DFT results

formula; space group; system; method; theoretical electronic band gap [eV]; experimental value
Ba4N3F; Pm-3m; -; r2SCAN-L; 0.00; -
monoclinic La2HfZrN2O4; C2, #5; -; HISS; 3.98; -
monoclinic Rb2H2S; C2/c, #15; fixed K2H2S cell; B1WC; 4.49; -
orthorhombic La2TaNb3Rh4; C222, #21; -; optB86b-vdW; 0.00; -
tetragonal HfPdCu; I4mm, #107; -; DFT (r2SCAN); 0.00; -
cubic TaNiGa; F-43m, #216; under biaxial strain of -1% in the (001) plane; hybrid DFT (HSE06); 0.35; -
rhombohedral CdZn4Se4Te; R3m, #160; under biaxial strain of +1.6% in the (11-20) plane; DFT (LDA); 0.00; -
monoclinic CdZn2SeTe2; P2, #3; [010] axis strained uniaxially by +2.4%; hybrid DFT (HSE06); 0.92; -
cubic hafnium monosilicide (HfSi); F-43m, #216; -; hybrid DFT (HSE06); 0.52; -
monoclinic InAl4As2Sb3; Cm, #8; -; hybrid DFT (HSE06); 1.47; -
tetragonal CuBS2; I-42d, #122; -; HSE03; 2.56; optical gap 3.61 eV (at an unstated temperature, by diffuse reflectance, on a powder)
monoclinic Ba3In2As3P; C2, #5; 1 GPa; DFT (r2SCAN); 1.30; -
rhombohedral Mo2VC2; R-3m, #166; fixed Ta2VC2 cell; hybrid DFT (HSE06); 0.00; -
tetragonal Hg2AgInSe4; I-42m, #121; -; M06-SX; 0.49; -
IBr; P21/c; at 3 GPa; HSE06+D3(BJ); 2.42; -
MgSc2GeO6; P-3m1; -1.6% biaxial strain in the (0001) plane; M05-2X; 4.44; -
orthorhombic barium hexafluorostannate (BaSnF6); Cmme, #67; -; r2SCAN+D3(BJ); 5.58; -
cubic Ta4GeSn3; P-43m, #215; -; hybrid DFT (HSE06); 0.00; -
cubic IrAg7; Fm-3m, #225; +3% (001) biaxial strain, out-of-plane dimension fixed; hybrid DFT (HSE06); 0.00; -
orthorhombic YNi3Ga2; Cmmm, #65; -; r2SCAN-L; 0.00; -
monoclinic antimony(III) oxide (Sb2O3); P21/c, #14; -; HSE06+D3(BJ); 3.40; Sb2O3 (senarmontite, Fd-3m): band gap 4.2 eV
rhombohedral BaMgAuAg; R3m, #160; -; hybrid DFT (HSE06); 0.00; -
BaMg2SeS2; Immm; -; GLLB-SC; 3.83; -
tetragonal WMo5Al2; P-4m2, #115; -; DFT-PBEsol; 0.00; -